Computed values

We ran DFT-r2SCAN on tetragonal CaCu2SiAs (I4mm, no. 107) and found that its atomic volume is 16.7 Å3/atom.
When trigonal ordered CdSe0.5Te0.5 (P3m1, no. 156) is calculated with PET-OMAD-S (machine-learned potential), the softest optical mode frequency at q = 0 (negative if unstable) is 29.33 cm-1.
We ran SCAN on cubic Rh3Ir (Pm-3m, no. 221) (under uniaxial strain of -3% in the [001] direction) and found that its DOS near EF (about ±0.2 eV) is 1.165 states/eV per atom and its average electron speed at the Fermi level is 5.340 10⁵ m/s.
We ran DFT-r2SCAN on orthorhombic ordered AlAs0.2Sb0.8 (Imm2, no. 44) and found that its softest optical mode frequency at q = 0 (negative if unstable) is 59.06 cm-1, its Tr(κL)/3 at room temperature is 37.43 W m⁻¹ K⁻¹ and its directionally averaged lattice thermal conductivity at room temperature without isotope scattering is 38.51 W m⁻¹ K⁻¹.
We ran DD-r2SCANH+SOC on tetragonal YGa3N4 (I-42m, no. 121) and found that its theoretical band gap is 3.25 eV.
We ran HSE03 on cubic Si4GeC3 (P-43m, no. 215) (biaxially strained by -0.8% in the (001) plane) and found that its DOS near EF (about ±0.2 eV) is 0.085 states/eV per atom, its strain energy is 1.705 meV/atom and its avg. in-plane stress (+ = tension) is -2.719 GPa.
When tetragonal tungsten hemiboride (I4/mcm, no. 140) (biaxially strained by -1.5% in the (110) plane) is calculated with DFT-PBEsol, the atomic volume is 11.9 Å3/atom. Experiment gives unstrained W2B (I4/mcm) a volume of 12.26 Å³/atom (diffraction).
We ran DFT-r2SCAN on monoclinic GaAl3As2PSb (Pm, no. 6) (+1% biaxial strain in (001), no Poisson relaxation) and found that its strain energy is 2.562 meV/atom and its avg. in-plane stress (+ = tension) is 1.685 GPa.
We ran PBEsol+SOC on Heusler MnCo2Si (Fm-3m) (-0.5% biaxial strain in the (001) plane) and found that its DOS near EF (about ±0.2 eV) is 0.302 states/eV per atom, its largest local spin magnetic moment μ_spin is 2.939 μ_B and its maximum absolute m_orb over all atomic sites is 0.027 μ_B. In experiments on unstrained MnCo2Si (L21, Fm-3m), the ordered moment is 3.6 μB (for Mn).
We ran DFT-r2SCAN on BaAuSn (P-6m2) and found that its resistivity–mean free path product in the basal plane is 25.48 10⁻¹⁶ Ω m² and its ρλ figure of merit for c-axis transport is 14.32 10⁻¹⁶ Ω m².
We ran DFT (LDA) on trigonal InSiO3 (P-31m, no. 162) and found that its orientationally averaged effective hole mass (harmonic average) is 0.982 m0, its arithmetic mean of the Voigt and Reuss shear moduli is 56.55 GPa, its VRH Young's modulus is 148.6 GPa, its c11 is 251.6 GPa, its c12 is 104.0 GPa and its c13 is 81.40 GPa.
We ran PET-OMat-S+D3(BJ) (machine-learned potential) on tetragonal YScIn2N4 (I4/mmm, no. 139) (at 8 GPa) (remark: without LO-TO splitting) and found that its highest phonon wavenumber at q = 0 (without LO–TO splitting) is 534 cm-1.
We ran DFT-r2SCAN on BaSrSn2Te4 (P2/m) and found that its average electron effective mass is 0.23 m0.
When orthorhombic SnHfO4 (Pmmm, no. 47) is calculated with r2SCAN+D3(BJ)-ATM, the atomic volume is 12.3 Å3/atom.
When hexagonal zinc telluride (P6422, no. 181) (under uniaxial strain of +1.5% in the [0001] direction) is calculated with DFT-HSE06, the theoretical band gap is 1.37 eV. Measurements on unstrained ZnTe (zinc blende, F-43m) find a band gap of 2.25 eV.
We ran DFT-PBEsol on tetragonal KRbRuS2Cl4 (I-4m2, no. 119) and found that its atomic volume is 24.4 Å3/atom.
We ran DFT-PBEsol on trigonal BaSr2Bi2 (P-3m1, no. 164) (remark: doubtful) and found that its average electron effective mass is 0.41 m0.
When tetragonal Ta3Pd2 (I4/mmm, no. 139) (same cell size and shape as V3Pd2) is calculated with DFT-r2SCAN, the average nearest-neighbor distance is 2.590 angstrom and the average distance from the Ta site to its first coordination shell is 2.745 angstrom.
When YRhF6 (R-3) is calculated with DFT-PBEsol (remark: doubtful), the average electron effective mass is 1.43 m0.
When orthorhombic ordered Sn0.5Ge0.1Si0.4 (Imm2, no. 44) is calculated with AM05, the theoretical band gap is 0.28 eV.
We ran DFT-HSE06 on tetragonal LuScSi (I4/mmm, no. 139) and found that its theoretical band gap is 0.00 eV.
We ran DFT-HSE06 on tetragonal YPtP2 (I-4m2, no. 119) and found that its softest optical mode frequency at q = 0 (negative if unstable) is 111.9 cm-1.
When SnGe3SeTe3 (Pm) (-1% biaxial strain in the (001) plane) is calculated with rVV10 (remark: without LO-TO splitting), the highest phonon wavenumber at q = 0 (without LO–TO splitting) is 192 cm-1.
When cubic CrMn2Ni (Fm-3m, no. 225) (biaxially strained by +3.6% in the (001) plane) is calculated with DFT-r2SCAN (remark: without LO-TO splitting), the highest phonon wavenumber at q = 0 (without LO–TO splitting) is 272 cm-1.
We ran DFT-r2SCAN on tetragonal BaMn2Bi2 (I4/mmm, no. 139) (at 2 GPa) and found that its largest local spin magnetic moment μ_spin is 4.323 μ_B. Measurements on BaMn2Bi2 (ThCr2Si2-type, I4/mmm) at ambient pressure find an ordered moment of 3.83 μB (single crystal, for Mn, 4 K, single-crystal neutron diffraction).
When orthorhombic WRuIrCu (Pmmm, no. 47) is calculated with DFT-PBEsol, the enthalpy of formation is 0.06 eV/atom.
We ran vdW-DF3-opt1 on hexagonal Zr4InB2Se (P-6m2, no. 187) and found that its theoretical band gap is 0.00 eV.
We ran r2SCAN+D3(BJ)-ATM on Hf2SnTiO8 (Cmm2) and found that its enthalpy of formation is -3.18 eV/atom.
We ran PET-MAD-S 1.6 (machine-learned potential) on tetragonal CaYS2 (P4/mmm, no. 123) (remark: without LO-TO splitting) and found that its highest phonon wavenumber at q = 0 (without LO–TO splitting) is 277 cm-1.
We ran DFT-r2SCAN on monoclinic MgCd2HgSeTe3 (Cm, no. 8) and found that its theoretical band gap is 0.85 eV.
We ran HSE12 on orthorhombic Fe2NiSi (Imm2, no. 44) and found that its atomic volume is 11.3 Å3/atom.
When Hf2TaInC (P4/mmm) is calculated with DFT-PBEsol (remark: without LO-TO splitting), the highest phonon wavenumber at q = 0 (without LO–TO splitting) is 687 cm-1.